First-principles data

At the r2SCAN+rVV10 level, PbGeMo2Te6 (space group R3, rhombohedral) (remark: doubtful: it includes the strain energy of another functional's geometry) shows an enthalpy of formation of -0.1 eV atom⁻¹. At the PET-OMat-S (machine-learned potential) level, Al2AsSb (space group P3m1, trigonal) (+3% [1-100] uniaxial strain) shows an atomic volume of 27 Å^3/atom. At the PBEsol level, Ge3Si (space group C2/m) (+1.6% biaxial strain in the (100) plane) shows an elastic strain energy of 6.080 meV atom⁻¹ and an average in-plane normal stress (+ tensile, − compressive) of 2.695 GPa. According to PBE+U, LuEu2Ge3 (lutetium europium germanide) (space group Fddd, orthorhombic) has a largest local magnetic moment (spin contribution) of 6.750 Bohr magnetons. At the SCAN level, Ti2NbC2N (space group I4mm, tetragonal) shows a density of states within about 0.2 eV of the Fermi energy of 0.332 states/eV per atom. At the PBEsol level, MoTi3Ge4 (molybdenum titanium germanide) (space group R3, rhombohedral) shows an enthalpy of formation of -0.5 eV atom⁻¹. At the r2SCAN level, HfTi2NbSi8 (space group Pm) shows an a-axis length of 7.124 angstrom, a cell parameter along the b axis of 3.592 angstrom, a lattice parameter c of 7.196 angstrom, a ρ_calc of 5.509 g cm⁻³, a mean nearest-neighbour (NN) spacing of 2.512 angstrom and a conventional-cell β of 104.4 degrees. According to r2SCAN+rVV10, 1T-TaSe2 (space group P-3m1, trigonal) (-1% (0001) biaxial strain) (remark: without LO-TO splitting) has a maximum zone-center phonon frequency (no LO-TO splitting) of 272 cm-1. According to optB88-vdW, GeSb2Te4 (space group R3m) (remark: doubtful: it includes the strain energy of another functional's geometry) has an enthalpy of formation of -0.1 eV atom⁻¹. In experiments on GeSb2Te4 (phase not stated), the formation enthalpy is -92 kJ/mol. At the SevenNet-0 (machine-learned potential) level, PbCaCd2O4 (lead calcium cadmium oxide) (space group P4/mmm, tetragonal) shows a frequency of the lowest Γ-point optical mode (negative values denote imaginary frequencies) of -177.5 cm-1. According to PBE, Ga5AlN5P (space group P3m1, trigonal) (+1.5% (0001) biaxial strain) has an atomic volume of 13 Å^3/atom. At the GFN1-xTB (tight binding) level, In4As3P (space group P-43m, cubic) shows a frequency of the lowest Γ-point optical mode (negative values denote imaginary frequencies) of 17.88 cm-1. At the PBEsol level, CuInPI (space group I2_12_12_1, orthorhombic) shows an atomic volume of 26 Å^3/atom. At the PBE+D3 level, an ultrathin sheet of Al2SeS (under an in-plane biaxial strain of -0.75%) shows a conduction band minimum below the vacuum level of 4.0 eV. At the MACE-MPA-0 (machine-learned potential) level, Ni2InSb (nickel indium antimonide) (space group Fm-3m, cubic) (at p = 4 GPa) shows an atomic volume of 16 Å^3/atom. According to PET-OMat-S (machine-learned potential), ScInN2 (scandium indium nitride) (space group Cmmm, orthorhombic) has a modulus of rigidity (Hill average) of 102.4 GPa, a Young's modulus (Voigt–Reuss–Hill average) of 258.1 GPa, an isotropic Poisson ratio (VRH) of 0.260, a polycrystalline longitudinal sound velocity of 7.053 km/s, a transverse acoustic velocity v_T in polycrystalline form of 4.019 km/s and an elastic Debye temperature θ_D of 576.2 K. At the GFN1-xTB (tight binding) level, W3MoS8 (tungsten molybdenum sulfide) (space group Imm2, orthorhombic) (-1% [100] uniaxial strain) shows an atomic volume of 17 Å^3/atom. According to PET-OMAD-S (machine-learned potential), Ga5P4As (space group Cm, monoclinic) has a frequency of the lowest Γ-point optical mode (negative values denote imaginary frequencies) of 72.59 cm-1. According to r2SCAN, PtCu6 intermetallic (space group R-3m, rhombohedral) (at p = 2.5 GPa) has a density of states within about 0.2 eV of the Fermi energy of 0.310 states/eV per atom. According to PET-OMAD-S (machine-learned potential), TiRuAgAl intermetallic (space group F-43m, cubic) has a modulus of rigidity (Hill average) of 32.85 GPa, a Young's modulus (Voigt–Reuss–Hill average) of 92.44 GPa, a stiffness matrix element C11 of 179.7 GPa, a stiffness matrix element C12 of 159.0 GPa, a stiffness matrix element C44 of 67.50 GPa and an isotropic Poisson ratio (VRH) of 0.407. At the LDA level, rock-salt PbTe (space group Fm-3m) (at 1.5 GPa) shows an atomic volume of 31 Å^3/atom. In the lab, PbTe (Fm-3m) at ambient pressure shows a volume of 33.61 Å³/atom (298 K, diffraction). According to PBEsol, InGaAl2O6 (indium gallium aluminum oxide) (space group Cm, monoclinic) (-2% (010) biaxial strain) (remark: without LO-TO splitting) has a maximum zone-center phonon frequency (no LO-TO splitting) of 811 cm-1. At the r2SCAN level, Au4NCl (space group I-4m2, tetragonal) (at p = 16 GPa) shows a volume strain ε_V of -11.22 %. According to WC, Ir5Sn7 (space group I4mm) (remark: doubtful) has a density of states within about 0.4 eV of the Fermi energy of 0.367 states/eV per atom. According to PBE0, GeSi2O6 (space group C2, monoclinic) has a calculated VBM–CBM gap of 7.3 eV. According to PET-MAD-S 1.6 (machine-learned potential), CaTiMoO6 (calcium titanium molybdenum oxide) (space group P312, trigonal) has a frequency of the lowest Γ-point optical mode (negative values denote imaginary frequencies) of -160.6 cm-1. At the PBEsol level, Sn4SSe3 (space group P4/mmm, tetragonal) shows an atomic volume of 26 Å^3/atom. At the PBE+D3 level, BaC2 (barium carbide) (space group P6/mmm, hexagonal) shows an atomic volume of 13 Å^3/atom. At the PBEsol+D3(BJ) level, Ca2SnPCl3 (space group P4/mmm, tetragonal) (at the lattice parameters of Ca2SnPBr3) (remark: doubtful: the k-mesh, or the interpolation on it, may be too coarse) shows a density of states within about 0.2 eV of the Fermi energy of 0.097 states/eV per atom. According to RPBE, CuZr2 (space group I4/mmm) has a calculated VBM–CBM gap of 0.0 eV. In the lab, it shows a band gap of 0 eV (a metal, no gap). According to PBEsol, BaPbZr2O6 (space group Amm2) (+2.4% biaxial strain in the (001) plane) has an a-axis length of 4.258 angstrom, a cell parameter along the b axis of 8.557 angstrom, a lattice parameter c of 8.234 angstrom, a ρ_calc of 6.896 g cm⁻³, a mean nearest-neighbour (NN) spacing of 2.200 angstrom and a minimum distance from O to its nearest neighbors of 2.019 angstrom. According to LDA, Co4VZrSi4 (space group C2/m) has a total magnetic moment per atom of 0.0 μ_B/atom.